Compound	Space group	Case	experimental value	Theory	Theoretical minimum vertical band gap [eV]
cubic CsCdCl3	Pm-3m	at 1 GPa	CsCdCl3 (P63/mmc) at ambient pressure: optical gap = 4.75 eV (optical absorption)	r2SCAN	3.082
cubic GaSb	-	-	band gap = 0.72 eV (zinc blende, 300 K, optical absorption)	r²SCANh	0.995
cubic CeO₂	-	biaxially strained by +1.5% in the (001) plane	unstrained CeO2 (cubic fluorite, Fm-3m): smallest direct gap = 3.27 eV (powder, UV-vis absorption)	HSEsol	3.513
cubic BAs	F-43m	+1.5% biaxial strain in the (001) plane	unstrained BAs (F-43m): smallest direct gap = 4.12 eV (298 K, ellipsometry)	GW (G0W0@PBE)	3.839
CaCd₂P₂	P-3m1	-	band gap = 1.58 eV (powder, photoluminescence)	HSE06	1.759
Be2C	Fm-3m	-	-	HSE06	5.163
calcite CaCO3	R-3c	at 10 GPa	-	HSE06@PBE	7.466
GaAl₃P₂As₂	P-4m2	-	-	GW (G0W0@PBE)	2.070
KBr	Fm-3m	same cell size and shape as RbBr	unstrained KBr (Fm-3m): band gap = 7.4 eV	r2SCAN	4.710
ZnTe	F-43m	under an applied pressure of 0.5 GPa	ZnTe (F-43m) at ambient pressure: band gap = 2.39 eV (2 K)	PBE0@PBE	2.969
AlBNP	P3m1	at 2 GPa	-	WC	1.284
Zn₂STe	P-4m2	biaxially strained by +3.6% in the (001) plane	-	optB86b-vdW	0.992
CaMg₂Bi₂	P-3m1	-	-	HSE06@PBE	1.169
YInN₂	P-4m2	-	-	PBE	1.386
GeSiC2	P-4m2	-	-	GW (G0W0@PBEsol)	2.610
LiAlSi	F-43m	under an applied pressure of 2.5 GPa	-	HSE06	2.345
marcasite FeS₂	-	uniaxial strain ∥ [001]: +3%	-	LDA (VWN)	1.148
ScGaN₂	P3m1	same cell size and shape as ScInN₂	-	PBE0	3.156
cubic perovskite KTaO₃	-	biaxially strained by +2% in the (001) plane	unstrained KTaO3 (Pm-3m): smallest direct gap = 4.35 eV (single crystal, spectroscopic ellipsometry)	GW (G0W0@PBE)	3.938
CaCN2	R-3m	+1.6% biaxial strain in the (0001) plane	-	GW (G0W0@PBE)	6.026
Sc₂AlN₃	I4/mmm	uniaxial strain ∥ [001]: +1.5%	-	PBE0	2.206
zinc-blende AlSb	-	uniaxial strain ∥ [001]: -1.5%	unstrained AlSb (F-43m): smallest direct gap = 2.3 eV (300 K)	PBEsol+SOC	1.237
berndtite (SnS₂)	P-3m1	biaxially strained by -0.5% in the (0001) plane	unstrained SnS2 (CdI2 type, P-3m1): smallest direct gap = 2.88 eV (single crystal, forbidden direct transitions, optical absorption)	GW (G0W0@PBE)	2.574
Y₂ScGaN₄	R-3m	same cell size and shape as Y₂ScInN₄	-	WC	1.428
HfNiGe	F-43m	biaxially strained by -3.6% in the (001) plane	-	GW (G0W0@PBEsol)	1.692
cubic AlAs	-	under an applied pressure of 2 GPa	AlAs (zincblende, F-43m) at ambient pressure: smallest direct gap = 3.0 eV	revPBE	2.221
rock-salt NaBr	Fm-3m	+1% uniaxial strain along [001]	unstrained NaBr (NaCl structure, Fm-3m): band gap = 7.5 eV (approximate value)	HSE06@PBE	5.282
fluorite-type SrCl2	Fm-3m	+3% biaxial strain in the (001) plane, other dimensions held	unstrained SrCl2 (Fm-3m): band gap = 7.5 eV	HSE06@PBE	6.650
AlBP2	R3m	-	-	GLLB-SC	2.003
zinc-blende BP	F-43m	+1.6% uniaxial strain along [001]	BP (F-43m): smallest direct gap = 4.25 eV (film, photo- and electroreflectance)	GW (G0W0@PBE)	4.222
3R-AgInO₂	-	-	smallest direct gap = 3.0 eV (3-layer polytype, powder, diffuse reflectance)	HSE06@PBE	2.551
Cs₂PbCl₆	Fm-3m	biaxially strained by +2.4% in the (001) plane	-	HSE06	2.553